Simulation summary

BaNi2V2O8 (R-3) by PBEsol => volume 12.2 Å³/atom; vs experiment: volume 12.55 Å³/atom (diffraction)